Computed values

| crystal | symmetry | system | method | RI at 589 nm (incl. excitons) | experimental value |
|---|---|---|---|---|---|
| Na$_{2}$TaBiO$_{6}$ | No. 146 | biaxially strained by -0.8% in the (10-10) plane | HSE06+BSE | 2.446 | - |
| α-Ga2O3 | R-3c | +1% biaxial strain in the (10-10) plane | HSE06+BSE | 2.050 | Ga2O3 (R-3c): refractive index 2.01 (film, 269 nm, at 633 nm, spectroscopic ellipsometry) |
| Ba$_{2}$Ga$_{2}$O$_{5}$ | No. 12 | constrained to the Ba$_{2}$In$_{2}$O$_{5}$ lattice | HSE06+BSE | 2.196 | - |
| aluminum nitride | No. 225 | sheared by +2.4% between the [110] and [001] axes | HSE06+BSE | 2.385 | unstrained AlN (wurtzite, P63mc): refractive index 2.1 (at 555 nm, 300 K) |
| MgZnSe$_{2}$ | No. 160 | biaxially strained by -2.4% in the (0001) plane | G0W0+BSE | 2.639 | - |
| SnGe$_{2}$SiO$_{8}$ | No. 71 | - | HSE06+BSE | 1.960 | - |
| CdSiN$_{2}$ | No. 122 | 20 GPa | HSE06+BSE | 2.301 | - |
| BiAlO$_{3}$ | No. 8 | - | HSE06+BSE | 2.397 | - |
| MgZnO$_{2}$ | No. 59 | 12 GPa | HSE06+BSE | 1.920 | - |
| CsNa$_{2}$I$_{3}$ | No. 164 | - | HSE06+BSE | 2.034 | - |
| boron phosphide | No. 166 | - | HSE06+BSE | 3.300 | BP (zincblende, F-43m): refractive index 3.1 (300 K) |
| ScAlN$_{2}$ | No. 156 | biaxially strained by -2.4% in the (0001) plane | HSE06+BSE | 2.505 | - |
| cubic aluminum phosphide | - | - | HSE06+BSE | 3.112 | refractive index 2.97 (at the band-gap energy) |
| tetragonal SiS2 | I-42d | - | HSE06+BSE | 2.459 | - |
| Y2O2BrI | P4mm | +4.5% shear strain between [110] and [001] | HSE06+BSE | 2.278 | - |
| Sr$_{2}$ScSbO$_{6}$ | No. 87 | biaxially strained by +1.6% in the (110) plane | HSE06+BSE | 2.081 | - |
| zinc-blende beryllium telluride | - | - | HSE06+BSE | 2.986 | refractive index 2.65 (at 589 nm) |
| LuBiO$_{3}$ | No. 161 | - | HSE06+BSE | 2.471 | - |
| Pb$_{3}$Cl$_{3}$IBr$_{2}$ | No. 146 | - | HSE06+BSE | 2.483 | - |
| Al2O3 | R3m | -1.2% biaxial strain in the (10-10) plane | HSE06+BSE | 1.830 | unstrained Al2O3 (phase not stated): refractive index 1.76 (mean index) |
| Na$_{2}$SiGeH$_{6}$ | No. 6 | - | HSE06+BSE | 2.438 | - |
| MgSn$_{2}$O$_{5}$ | No. 63 | - | HSE06+BSE | 1.957 | - |
| MgAl2O4 | Cmcm | - | G0W0+BSE | 1.765 | MgAl2O4 (cubic spinel, Fd-3m): refractive index 1.72 (ceramic) |
| orthorhombic-II hafnium oxide | - | under uniaxial strain of -1% in the [010] direction | HSE06+BSE | 2.345 | unstrained HfO2 (phase not stated): refractive index 2.08 (at 480 nm) |